DFT results

With r²SCAN, we obtain for Cd_{Cu} in wurtz-stannite MgCu2SiS4 (1 in 8) a unit-cell parameter a of 7.498 angstrom, a lattice constant b of 6.562 angstrom, a unit cell dimension c of 6.221 angstrom, an avg. dopant–NN distance (4 neighbors) of 2.645 angstrom and a per-atom volume change ΔV/V_0 of 2.642 %.
Calculations on In_{W} in D019 WCo3 (1 in 6) with GGA-PBEsol yield a unit-cell parameter a of 5.063 angstrom, a unit cell dimension c of 4.069 angstrom, an avg. dopant–NN distance (12 neighbors) of 2.581 angstrom and a per-atom volume change ΔV/V_0 of 1.266 %.
With GGA-PBEsol, we obtain for Pb_{Ge} in YFeGe [I4/mmm, No. 139] (1 in 10) a unit-cell parameter a of 4.040 angstrom, a unit cell dimension c of 13.36 angstrom, an avg. dopant–NN distance (4 neighbors) of 2.655 angstrom and a per-atom volume change ΔV/V_0 of 2.076 %.
Calculations on Li3TaO4 [C2/m] with GGA-PBEsol yield a unit-cell parameter a of 9.800 angstrom, a lattice constant b of 3.034 angstrom, a unit cell dimension c of 5.112 angstrom, a crystal density of 5.944 g/cc, an average nearest-neighbor distance of 1.989 angstrom and a mean nearest-neighbour (NN) distance of tantalum for a coordination number of 6 of 1.998 angstrom.
Calculations on Hf_{Nb} in potassium niobium oxide [P4mm, No. 99] (1 in 6) with GGA-PBEsol yield a unit-cell parameter a of 4.007 angstrom, a unit cell dimension c of 4.038 angstrom, an avg. dopant–NN distance (6 neighbors) of 2.075 angstrom and a per-atom volume change ΔV/V_0 of 1.162 %.
Calculations on Nb-site vanadium (site 2 of 2) in Nb2TiSiC4 [P3m1, No. 156] (1 in 8) with r²SCAN yield a unit-cell parameter a of 3.307 angstrom, a unit cell dimension c of 10.75 angstrom, an avg. dopant–NN distance (4 neighbors) of 1.939 angstrom and a per-atom volume change ΔV/V_0 of -1.565 %.
Calculations on P_{Se} (next to 4 Ca and 2 Y) in Ca4YSe5 [I4/m, No. 87] (1 in 15) with r²SCAN yield a unit-cell parameter a of 9.310 angstrom, a unit cell dimension c of 5.874 angstrom, an avg. dopant–NN distance (6 neighbors) of 2.840 angstrom and a per-atom volume change ΔV/V_0 of 0.121 %.
With r²SCAN, we obtain for Ir2Pt [P-3m1] a unit-cell parameter a of 2.744 angstrom and a unit cell dimension c of 6.702 angstrom.
Calculations on Co5NiAg2 [Cm, No. 8] with GGA-PBEsol yield a unit-cell parameter a of 9.085 angstrom, a lattice constant b of 2.579 angstrom and a unit cell dimension c of 8.771 angstrom.
With r²SCAN, we obtain for Sn_{In} (next to 3 P and 1 Sb) in In3GaP2Sb2 [P3m1, No. 156] (8.33% Sn) a unit-cell parameter a of 4.345 angstrom, a unit cell dimension c of 14.18 angstrom, an avg. dopant–NN distance (4 neighbors) of 2.713 angstrom and a per-atom volume change ΔV/V_0 of 0.716 %.
Calculations on Cl_{S} in MgCdZn2S4 [I-42m, No. 121] (1 in 20) with r²SCAN yield a unit-cell parameter a of 5.589 angstrom, a unit cell dimension c of 11.31 angstrom, an avg. dopant–NN distance (4 neighbors) of 2.655 angstrom and a per-atom volume change ΔV/V_0 of 1.880 %.
With HSE06+D3, we obtain for ordered ReS0.5Te1.5 [P-1, No. 2] a unit-cell parameter a of 6.835 angstrom, a lattice constant b of 6.986 angstrom, a unit cell dimension c of 7.016 angstrom, a crystal density of 9.278 g/cc, an average nearest-neighbor distance of 2.491 angstrom and an average spacing between adjacent layers of 6.710 angstrom.
Experimentally, HoPd2Si2 (I4/mmm) has a = 4.16, c = 10.022 Å (diffraction). Calculations on HoPd2Si2 [I4/mmm, No. 139] with GGA-PBEsol yield a unit-cell parameter a of 4.097 angstrom, a unit cell dimension c of 9.933 angstrom, a crystal density of 8.646 g/cc, an average nearest-neighbor distance of 2.528 angstrom and a closest atom–atom distance of 2.323 angstrom.
With r²SCAN, we obtain for Ti5NbIr6 [Immm, No. 71] a unit-cell parameter a of 4.186 angstrom, a lattice constant b of 7.019 angstrom and a unit cell dimension c of 12.24 angstrom.
With r²SCAN, we obtain for Cd_{Ta} in α-tantalum hemicarbide [P-3m1, No. 164] (1 in 18) a unit-cell parameter a of 3.117 angstrom, a unit cell dimension c of 4.959 angstrom, an avg. dopant–NN distance (3 neighbors) of 2.436 angstrom and a per-atom volume change ΔV/V_0 of 0.816 %.
Calculations on Br_{Se} (site 3 of 3) in Sc5TeSe5 [P-1, No. 2] (1 in 15) with r²SCAN yield a unit-cell parameter a of 5.560 angstrom, a lattice constant b of 6.761 angstrom, a unit cell dimension c of 7.828 angstrom, an avg. dopant–NN distance (5 neighbors) of 3.001 angstrom and a per-atom volume change ΔV/V_0 of 0.861 %.
Calculations on Br_{O} in rock-salt nickel(II) oxide (1 in 16) with r²SCAN (remark: not the ground state) yield a unit-cell parameter a of 4.263 angstrom, an avg. dopant–NN distance (6 neighbors) of 2.317 angstrom and a per-atom volume change ΔV/V_0 of 5.441 %.
With r²SCAN, we obtain for LaTa4O12 [Im-3m, No. 229] a unit-cell parameter a of 7.880 angstrom.
With HSE, we obtain for Nb substituting for Mo in Rb2MoO2S2 [C2/c] (1 in 4) a unit-cell parameter a of 12.01 angstrom, a lattice constant b of 7.429 angstrom, a unit cell dimension c of 10.13 angstrom, an avg. dopant–NN distance (2 neighbors) of 1.778 angstrom and a per-atom volume change ΔV/V_0 of 0.935 %.
Calculations on Pd_{Ni} (site 1 of 3) in Ni3Bi2Se2 [C2/m, No. 12] (1 in 12) with r²SCAN yield a unit-cell parameter a of 11.32 angstrom, a lattice constant b of 8.242 angstrom, a unit cell dimension c of 8.101 angstrom, an avg. dopant–NN distance (2 neighbors) of 2.440 angstrom and a per-atom volume change ΔV/V_0 of 1.293 %.
Calculations on Ti_{Hf} in OII-hafnia (1 in 16) with r²SCAN yield a unit-cell parameter a of 5.528 angstrom, a lattice constant b of 3.313 angstrom, a unit cell dimension c of 6.448 angstrom, an avg. dopant–NN distance (9 neighbors) of 2.250 angstrom and a per-atom volume change ΔV/V_0 of -0.650 %.
With r²SCAN, we obtain for P_{C} (site 1 of 6) in Hf2Mo2C3Si [P3m1, No. 156] (16.7% P) a unit-cell parameter a of 3.225 angstrom, a unit cell dimension c of 23.64 angstrom, an avg. dopant–NN distance (6 neighbors) of 2.640 angstrom and a per-atom volume change ΔV/V_0 of 5.222 %.
When AgC4N3 (Ima2) is measured, a = 8.064, b = 9.777, c = 6.279 Å (single crystal, 100 K, single-crystal X-ray diffraction, on the paper's own axes). Calculations on silver tricyanomethanide [Ima2, No. 46] with r2SCAN+rVV10 yield a unit-cell parameter a of 7.869 angstrom, a lattice constant b of 9.461 angstrom and a unit cell dimension c of 6.376 angstrom.
With r²SCAN, we obtain for Mg_{Zn} in zinc gallate [Imma, No. 74] (1 in 4) a unit-cell parameter a of 5.810 angstrom, a lattice constant b of 5.927 angstrom, a unit cell dimension c of 8.307 angstrom, an avg. dopant–NN distance (6 neighbors) of 2.047 angstrom and a per-atom volume change ΔV/V_0 of -0.395 %.
Calculations on Re_{Bi} in bismuth oxyselenide [I4/mmm, No. 139] (1 in 18) with r²SCAN yield a unit-cell parameter a of 3.896 angstrom, a unit cell dimension c of 12.45 angstrom, an avg. dopant–NN distance (4 neighbors) of 1.929 angstrom and a per-atom volume change ΔV/V_0 of 1.499 %.
With r²SCAN, we obtain for Cs2HgF5 [P4/mmm, No. 123] a unit-cell parameter a of 6.376 angstrom and a unit cell dimension c of 4.593 angstrom.
With r²SCAN, we obtain for PtNi2B [Cmcm, No. 63] a unit-cell parameter a of 2.836 angstrom, a lattice constant b of 8.363 angstrom, a unit cell dimension c of 7.041 angstrom, a crystal density of 12.86 g/cc, an average nearest-neighbor distance of 2.065 angstrom and a closest atom–atom distance of 2.016 angstrom.
Calculations on CoNbGe2 [P4/nmm, No. 129] with r²SCAN yield a unit-cell parameter a of 3.685 angstrom and a unit cell dimension c of 8.655 angstrom.
With r²SCAN, we obtain for Sb_{Sn} (site 2 of 2) in ordered Sn0.75Ge0.25O2 [C222, No. 21] (1 in 9) a unit-cell parameter a of 5.560 angstrom, a lattice constant b of 10.01 angstrom, a unit cell dimension c of 5.571 angstrom, an avg. dopant–NN distance (6 neighbors) of 2.027 angstrom and a per-atom volume change ΔV/V_0 of 1.344 %.
With r²SCAN, we obtain for Pb3SnSe4 [Cmmm, No. 65] a unit-cell parameter a of 8.689 angstrom, a lattice constant b of 12.28 angstrom and a unit cell dimension c of 4.341 angstrom.
With r²SCAN, we obtain for Pb_{Al} (site 1 of 2) in ordered In0.6Al0.4P [Cm, No. 8] (1 in 6) a unit-cell parameter a of 7.099 angstrom, a lattice constant b of 4.098 angstrom, a unit cell dimension c of 16.77 angstrom, an avg. dopant–NN distance (4 neighbors) of 2.745 angstrom and a per-atom volume change ΔV/V_0 of 2.555 %.
With r²SCAN, we obtain for Ga_{Pb} in CaPb4S5 [I4/m, No. 87] (1 in 12) a unit-cell parameter a of 9.349 angstrom, a unit cell dimension c of 5.870 angstrom, an avg. dopant–NN distance (6 neighbors) of 2.841 angstrom and a per-atom volume change ΔV/V_0 of -1.512 %.